Formula, Space group, System, Method, Remark, Result, measured
La2Pd4Ga3Al3, P6/mmm, -, PET-OMat-S (machine-learned potential), -, heat of formation -0.81 eV/atom, -
CuFeMn6, #200, -, DFT (PBE), doubtful, calculated VBM–CBM gap 0.00 eV, -
AgNi, #187, -, DFT (LDA), -, atomic volume 13.1 Å^3/atom, -
Mg2GeSiO6, #9, uniaxial strain ε = +2.4% along [010], DFT (r2SCAN), -, maximum first-shell bond length around silicon 1.661 Å; mean lateral strain ε_lat -0.647 %, -
SnGeSe2, #26, -0.5% (001) biaxial strain, DFT (LDA), -, calculated smallest direct gap 0.776 eV, -
FeMn2CGa, P4/mmm, -, PET-OMat-S (machine-learned potential), -, compression modulus 140 GPa, -
Fe6Ru, #12, "+3% strain along the [010] axis, no transverse cell relaxation", DFT (PBEsol), -, average nearest-neighbor distance 2.424 Å; shortest Ru–X distance (X in the first shell) 2.474 Å; maximum first-shell bond length around ruthenium 2.880 Å, -
Sc4YN5, #166, -, MACE-MPA-0+D3(BJ) (machine-learned potential), -, compression modulus 190 GPa, -
ZnSn2O3, #12, -, WC, -, calculated smallest direct gap 1.666 eV, -
Rb4CuAsBr3, P-6m2, -, PET-OMat-S (machine-learned potential), -, heat of formation -1.17 eV/atom, -
tetragonal PdO, -, -, hybrid DFT (HSE06), -, calculated smallest direct gap 0.886 eV, band gap = 1.0 eV
InNiO3, P4mm, -, PET-OMat-S (machine-learned potential), not the ground state, lowest zone-center optical phonon frequency (negative if imaginary) -201.2 cm⁻¹, -
Ca3TiCBi2, P-6m2, -, DFT (PBE), -, heat of formation -0.26 eV/atom, -
Al3InP2As2, #6, +0.8% (001) biaxial strain, GFN1-xTB (tight binding), -, strain energy Es 1.059 meV per atom; mean in-plane stress σ∥ (positive = tensile) 0.910 GPa, -
W3NbS2Se6, #6, -, r²SCAN+rVV10, doubtful: it includes the strain energy of another functional's geometry, heat of formation -0.75 eV/atom, -
MoWO6, #129, +1% (001) biaxial strain, SevenNet-l3i5 (machine-learned potential), -, atomic volume 14.7 Å^3/atom, -
InCuFeMo, #99, -, PET-OMat-S (machine-learned potential), -, atomic volume 15.0 Å^3/atom, -
ZnCd2MgSe4, #8, -, DFT (PBEsol), -, effective mass of electrons 0.10 m0, -
Co2Rh, #12, -, DFT (PBE), -, net spin moment 1.37 μB/atom, -
Pb2TiHfO6, P4/mmm, at 2 GPa, DFT (PBEsol), -, calculated VBM–CBM gap 1.62 eV, -
InScYN3, #107, -, DFT (PBEsol), -, atomic volume 12.8 Å^3/atom, -
Hf2NTe, #25, -, MACE-MPA-0 (machine-learned potential), doubtful: it relaxed to a cell whose proportions differ from the given one's by over 8%, heat of formation -0.76 eV/atom, -
MnCdSe2, #6, -, DFT (LDA), -, atomic volume 25.1 Å^3/atom, -
Ca2ZrPbO6, P4/mmm, -, TPSS, -, effective mass of electrons 0.23 m0, -
Pt2Sn2SSe7, #156, -, DFT (LDA), doubtful: it includes the strain energy of another functional's geometry, heat of formation -0.37 eV/atom, -
Pt2AgCu3, Pm, -, DFT (PBEsol), -, mean bond length between the Pt site and its 12 nearest neighbours 2.699 Å, -
InKP2S7, #5, -1.5% (001) biaxial strain, DFT (PBEsol), -, atomic volume 24.3 Å^3/atom, unstrained InKP2S7 (C2): volume = 24.74 Å³/atom (diffraction)
Cd2ZnCl6, C2/m, -, PBE+D3(BJ), -, calculated smallest direct gap 3.771 eV, -
LaAlO3, Imma, +3.38% shear strain between [100] and [010], DFT (PBEsol), -, static relative permittivity 25.5, unstrained LaAlO3 (phase not stated): static permittivity = 24
SnLa2SrO6, #14, -, DFT (PBEsol), -, atomic volume 15.5 Å^3/atom, -
HfZr3O8, I-42m, +0.75% biaxial strain in the (001) plane, DFT (PBE), -, atomic volume 11.6 Å^3/atom, -
GaInO3, #155, +2.4% (0001) biaxial strain, RPBE, doubtful, hole effective mass (harmonic mean over directions) 1.744 m0, -